Calculated properties

| Crystal | Space group | System | Theory | Remark | Atomic volume [Å^3/atom] | observed |
|---|---|---|---|---|---|---|
| Rh3Ta | P6_3/mmc | - | vdW-DF3-opt1 | - | 14.4 | Rh3Ta (Pm-3m): volume 14.38 Å³/atom (diffraction) |
| BaIrSiO6 | P312 | +2% uniaxial strain along [11-20] | r2SCAN | - | 13.9 | - |
| Mg4IrPdIn2 | P-6m2 | - | HSE06 | - | 19.6 | - |
| YPSe4 | P-1 | - | rVV10 | - | 27.3 | - |
| AlAuS2 | I-42d | - | r2SCAN | - | 20.8 | - |
| 6H-zinc monosulfide | - | under 3 GPa | HSE06 | - | 19.2 | ZnS (8-layer polytype, P63mc) at ambient pressure: volume 19.71 Å³/atom (diffraction) |
| ordered Sn0.7Si0.3 | R3m | - | r2SCAN | - | 30.3 | - |
| ordered MoAs0.25P1.75 | P3m1 | - | PBEsol | - | 16.3 | - |
| IrTi3Hf2 | R-3m | - | SevenNet-0 (machine-learned potential) | - | 18.2 | - |
| Ga4InPAs4 | R3m | - | r2SCAN+D4 | - | 23.1 | - |
| Ni4Mo | I4/m | - | MACE-MPA-0 (machine-learned potential) | - | 11.8 | volume 11.66 Å³/atom (diffraction) |
| WSnS4 | Cm | - | r2SCAN+rVV10 | - | 20.9 | - |
| C40 tantalum digermanide | - | - | rev-vdW-DF2 | - | 16.6 | volume 15.79 Å³/atom (diffraction) |
| ZnMgBa2Ge2 | P-4m2 | - | PBEsol | - | 26.4 | - |
| rock-salt mercury(II) selenide | Fm-3m | - | PET-OMat-S (machine-learned potential) | - | 24.5 | HgSe (F-43m): volume 28.07 Å³/atom (diffraction) |
| Cu2AuHg5 | I4/mmm | - | MACE-MPA-0 (machine-learned potential) | - | 19.6 | - |
| AuAg2Li3At6 | P31m | - | N12 | - | 36.8 | - |
| elemental nitrogen | P6_3/mmc | under 1.5 GPa | HSE06+D3 | doubtful: two programs disagree under rVV10 | 17.7 | - |
| thortveitite (scandium pyrosilicate) | C2/m | under biaxial strain of +3% in the (100) plane | LDA | - | 11.6 | unstrained Sc2Si2O7 (C2/m): volume 11.47 Å³/atom (diffraction) |
| iron thiogallate | P-42m | - | SCAN+rVV10 | not the ground state | 20.5 | FeGa2S4 (P-3m1): volume 19.91 Å³/atom (diffraction) |
| GaAlSc2N4 | C2/m | - | PET-OMat-S (machine-learned potential) | - | 10.3 | - |
| LaAgSeS | P3m1 | - | HSEsol | - | 26.3 | - |
| Cu2AuAgSr2Si4 | C222 | - | PBEsol | - | 18.2 | - |
| PtCuF6 | R-3 | uniaxial [0001] strain of -1% | PBEsol | - | 12.3 | unstrained PtCuF6 (P-1): volume 12.28 Å³/atom (diffraction) |